DFT results

Task: estimate the r²SCAN result for ZnPb₃S₃Se in #160.
Answer: volume 24.4 Å³/atom

Task: estimate the BEEF-vdW result for Zr₄Sc₂C₃ in #12.
Answer: density of states within about 0.4 eV of the Fermi level 0.671 states/eV per atom and highest zone-centre vibration of the computed cell 553.7 cm⁻¹

Task: estimate the r²SCAN result for Hg4S2SeTe in P3m1.
Answer: formation energy -0.20 eV/atom

Q: What does LDA give for h-BN in P63/mmc (+4.5% shear strain between [0001] and [1-100]) (remark: doubtful: the differences between the cells may be largely numerical noise or rounding; without LO-TO splitting)?
A: The highest zone-center phonon frequency is 1388 cm-1.
In experiments on unstrained BN (hexagonal, AA' stacking, P63/mmc), the highest zone-centre phonon is 1367 cm⁻¹ (infrared spectroscopy).

Task: estimate the GGA-PBEsol result for MoPt in #51 (ε_[001] = -0.5%, uniaxial).
Answer: lowest optical phonon at the zone centre (negative if imaginary) 98.35 cm⁻¹

Q: What does MACE-MPA-0 (machine-learned potential) give for Pb₃Ge₂HgTe₆ in #12?
A: The bulk modulus is 38 GPa.

Q: What does GGA-PBEsol give for LiAgPb₂Cl₆ in #146?
A: The theoretical smallest direct gap is 3.263 eV.

Q: What does GGA-PBEsol give for MgMn₂Hg₂Te₅ in #44 (remark: not the ground state; without LO-TO splitting)?
A: The highest zone-center phonon frequency is 264 cm-1.

Task: estimate the SCAN result for BaAuZn₂ in #166.
Answer: density of states within about 0.2 eV of the Fermi level 0.584 states/eV per atom and mean Fermi velocity 5.551 10⁵ m/s

Q: What does r²SCAN give for Cs2SiF6 in Fm-3m?
A: The volume is 19.4 Å³/atom.
When Cs2SiF6 (Fm-3m) is measured, the volume is 19.52 Å³/atom (diffraction).

Task: estimate the r²SCAN result for MgPt₃In₂ in #164.
Answer: density of states within about 0.2 eV of the Fermi level 0.341 states/eV per atom, Drude plasma energy (mean over directions) 7.696 eV, Drude plasma energy (in the basal plane) 7.709 eV, Drude plasma energy (along c) 7.669 eV, resistivity times mean free path, ρλ (mean over directions) 8.779 10⁻¹⁶ Ω m² and resistivity times mean free path, ρλ (in the basal plane) 8.733 10⁻¹⁶ Ω m²

Task: estimate the HSE result for PdPtAuCu₂ in #8 (at 10 GPa).
Answer: density of states within about 0.2 eV of the Fermi level 0.251 states/eV per atom

Task: estimate the SG4 result for TaSi₂ in #63.
Answer: volume 14.7 Å³/atom
When TaSi2 (P6422) is measured, the volume is 14.47 Å³/atom (diffraction).

Task: estimate the MACE-MPA-0 (machine-learned potential) result for Sr₂OsRuFe₂Si₄ in #21 (remark: not the ground state).
Answer: shear modulus (Hill average) 56.64 GPa, Young's modulus (Hill average) 135.6 GPa, Poisson's ratio (Hill average) 0.197, longitudinal speed of sound in a polycrystal 4.849 km/s, transverse speed of sound in a polycrystal 2.978 km/s and elastic Debye temperature 373.7 K

Q: What does PET-MAD-S 1.6 (machine-learned potential) give for Nb₂W₅ in #166 ((0001) biaxial strain, ε = +1%)?
A: The energy relative to the unstrained cell is 3.638 meV/atom and the mean in-plane stress, positive in tension is 3.521 GPa.

Q: What does PET-MAD-S 1.6 (machine-learned potential) give for ScAgGa in #187 (ε_[11̄00] = +1.5%, uniaxial)?
A: The volume is 18.5 Å³/atom.

Q: What does AM05 give for BaCuAgSnS3Se in P1?
A: The hole mass (harmonic mean over directions) is 0.726 m_e.

Task: estimate the OFR2 result for MgFeF₆ in #148 ((0001) biaxial strain, ε = +0.8%).
Answer: density of states within about 0.2 eV of the Fermi level 0.599 states/eV per atom, spin polarisation near the Fermi level 100 % and largest spin moment on one atom 3.288 μB

Task: estimate the HSE result for SnGeSi4 in Cm.
Answer: theoretical smallest direct gap 1.177 eV and hole mass (harmonic mean over directions) 0.178 m_e

Task: estimate the r²SCAN result for CsKLuInCl₆ in #146.
Answer: volume 33.4 Å³/atom

Q: What does r2SCAN+rVV10 give for AlPSiS in #156?
A: The volume is 21.3 Å³/atom.

Q: What does GGA-PBEsol give for Na₂MoO₂S₂ in #15 (remark: doubtful: it relaxed to a cell whose proportions differ from the given one's by over 8%; without LO-TO splitting)?
A: The highest zone-center phonon frequency is 880 cm-1.

Q: What does evGW0@r2SCAN give for Mg₅AsP₇ in #8?
A: The theoretical band gap is 1.20 eV.

Q: What does SCAN give for Ti₂NiPt in #99?
A: The density of states within about 0.2 eV of the Fermi level is 1.180 states/eV per atom and the mean Fermi velocity is 2.455 10⁵ m/s.